Calculated properties

Task: estimate the HSE06@PBE result for GaInS<sub>3</sub> (010) (space group Cm) (film thickness 5.8 Å).
Answer: E<sub>vac</sub> − E<sub>CBM</sub> 4.06 eV

Q: What does GGA-PBEsol give for ordered PdGe<sub>0.5</sub>Si<sub>0.5</sub> (010) (space group Pmc2<sub>1</sub>) (film thickness 12.3 Å)?
A: The average nearest-neighbor distance is 2.437 Å, the slab thickness between the outermost nuclei is 11.06 Å and the shortest interatomic distance is 2.361 Å.

Q: What does rev-vdW-DF2 give for a sheet of α-GeSe (space group Pnma) (4 layers)?
A: The calculated VBM–CBM gap is 0.80 eV.
Measurements on GeSe (Pnma) find a band gap of 1.26 eV (nanostructure, 4 layers, diffuse reflectance).

Task: estimate the PBE+D3(BJ) result for neutral sulfur on the indium site (site 1 of 4) in ordered InTe<sub>0.25</sub>Se<sub>0.5</sub>S<sub>0.25</sub> (space group R3m) (32-atom supercell, elemental reference states) (remark: doubtful).
Answer: defect formation enthalpy ΔH<sub>f</sub> 2.04 eV

Task: estimate the HSE result for an antimony dopant on a tellurium site in a sheet of WTe<sub>2</sub> (with 7.14% antimony and +1% equibiaxial strain in the sheet plane) (remark: doubtful).
Answer: electron work function 5.04 eV

Task: estimate the GGA-PBE result for the (001) surface of TaSi2 (space group Fddd) (8.7 Å film).
Answer: density of states within about 0.2 eV of the Fermi energy 0.882 states/eV per atom

Q: What does SevenNet-0 (machine-learned potential) give for In<sub>2</sub>Cu<sub>3</sub>ScO<sub>6</sub> (010) (space group C2/m) (film thickness 4.9 Å)?
A: The surface formation energy is 0.78 J/m2.

Task: estimate the PBE+U result for CuLa<sub>2</sub>O<sub>4</sub> (space group Fmmm).
Answer: mean atomic volume 14.5 Å^3/atom
In the lab, it shows a volume of 13.65 Å³/atom (diffraction).

Q: What does AM05 give for ReNbSi (10-10) (space group P-62m) (film thickness 17.9 Å)?
A: The electron work function is 4.19 eV.

Q: What does GGA-PBE give for AgBa<sub>2</sub>Sb (110) (space group Fm-3m) (film thickness 8.9 Å)?
A: The calculated smallest direct gap is 0.249 eV.

Q: What does GGA-PBE give for AlN (10-10) (film thickness 10.8 Å)?
A: The surface formation energy is 2.13 J/m2.

Q: What does r2SCAN+rVV10 give for a slab model of the (11-20) surface of GaLiS<sub>2</sub> (thickness: approx. 8 Å, indexing: ordered cell, substitution: O for outermost S)?
A: The calculated smallest direct gap is 2.709 eV.